{"formula": "Co3Ni5Si3Ge", "sg": "#6", "xc": "GFN1-xTB (tight binding)", "atomic volume [Å³ per atom]": 11}
{"formula": "MnP-type vanadium arsenide", "sg": "#62", "case": "ε_biax = +1% in the (010) plane", "xc": "DFT (PBE)", "a-axis length [Å]": 5.925, "b-axis length [Å]": 3.309, "lattice constant c [Å]": 6.335, "ρ [g/cm^3]": 6.730, "mean NN distance [Å]": 2.446, "distance from vanadium to the closest atom in its first coordination shell [Å]": 2.446, "expt.": "VAs (Pnma): a = 5.85, b = 3.366, c = 6.289 Å (powder X-ray diffraction, on the paper's own axes); unstrained VAs (Pnma): density 6.28 g/cm³"}
{"formula": "Fe2CoNiB4", "sg": "Pm", "xc": "MACE-MPA-0 (machine-learned potential)", "frequency of the lowest Γ-point optical mode (negative values denote imaginary frequencies) [cm-1]": 154.5}
{"formula": "FeNbAs2Cl2", "sg": "P-6m2", "case": "+1% biaxial strain in the (0001) plane", "xc": "PBE+D3(BJ)", "strain perpendicular to the (0001) plane [%]": -1.516}